First-principles data

CsMgCl3 (cesium magnesium trichloride) in P6_3/mmc, hexagonal; r2SCAN+rVV10; calculated least direct gap 6.15 eV; vs measured: band gap = 8.5 eV
Al2TlKO4 in P222_1, orthorhombic; r2SCAN; calculated least direct gap 3.53 eV
IrLiS2 in P3m1, trigonal; r2SCAN+rVV10; calculated least direct gap 1.58 eV
Sn3Zn4ON6 in I-4m2, tetragonal; HSE06; calculated least direct gap 1.26 eV
Cd3V2O8 (cadmium orthovanadate) in C2/m, monoclinic; HSE06; calculated least direct gap 4.37 eV
Rb2TlLuF6 in P21/c; HSE06; calculated least direct gap 6.21 eV; density 5.21 g/cm³; energy above competing phases 13 meV/atom
Mg(BrO3)2 in Fdd2; HSE06; calculated least direct gap 5.74 eV
PdBaNaH3 in P6_3/mmc, hexagonal; HSE06; calculated least direct gap 2.76 eV; density 4.65 g/cm³; energy above competing phases -5 meV/atom
Hf2GeO6 in C2/c, monoclinic; r2SCAN; calculated least direct gap 4.58 eV
ordered GaAs0.25P0.75 in I-42m, tetragonal; HSE06; calculated least direct gap 2.20 eV
(CNCl)2(C2Cl4) in C2/m; r2SCAN+D4; calculated least direct gap 4.04 eV
PtNaRbAs2 in Pbcm, orthorhombic; HSE06; calculated least direct gap 1.80 eV
AgPdF6 in P-1; PBE; calculated least direct gap 0.12 eV
AgPtF6 in Cmcm; r2SCAN; calculated least direct gap 0.23 eV
MgVO2(OH)2 in Cc; HSE06; calculated least direct gap 2.71 eV
CsRuO3 in P63/mmc; HSE06; calculated least direct gap 2.65 eV; density 5.02 g/cm³
AuLiSe in Fddd, orthorhombic; HSE06; calculated least direct gap 2.47 eV
HfLuRbO4 in P2_1/c, monoclinic; HSEsol; calculated least direct gap 5.91 eV; density 8.55 g/cm³
Lu2Ge2As2Se3 in P-3m1, trigonal; r2SCAN+D4; calculated least direct gap 0.77 eV
Tl2CeCl6 in Fm-3m; HSE06; calculated least direct gap 3.26 eV
Li2FeSiO4 (lithium iron silicate) in Imma, orthorhombic; r2SCAN+U; calculated least direct gap 2.76 eV
K2LiAs in Cmcm; HSE06; calculated least direct gap 1.52 eV
wolframite-type gallium tantalate; HSE06; calculated least direct gap 5.40 eV
CaTiF6 (calcium hexafluorotitanate) in Fm-3m, cubic; PBE0; calculated least direct gap 7.93 eV; density 2.39 g/cm³; energy above competing phases -70 meV/atom
ordered BSe0.25S0.75 in P-3m1, trigonal; r2SCAN; calculated least direct gap 2.59 eV
MnLi2O2 in I2_12_12_1, orthorhombic; HSE06; calculated least direct gap 3.74 eV; density 3.29 g/cm³
BaMg4GeAs2 in P4/mmm; HSE06; calculated least direct gap 0.87 eV
Dy2O2IBr in P4mm; HSE06 (remark: 4f levels left out); calculated least direct gap 4.71 eV
PdICl in Pc, monoclinic; HSE06; calculated least direct gap 1.69 eV
NbCoBa4O8 in Cmmm, orthorhombic; r2SCAN+U; calculated least direct gap 1.84 eV
SnInBr3 in R3c, rhombohedral; HSE06; calculated least direct gap 3.42 eV
CrP2O7 in P2_1, monoclinic; r2SCAN+rVV10; calculated least direct gap 0.54 eV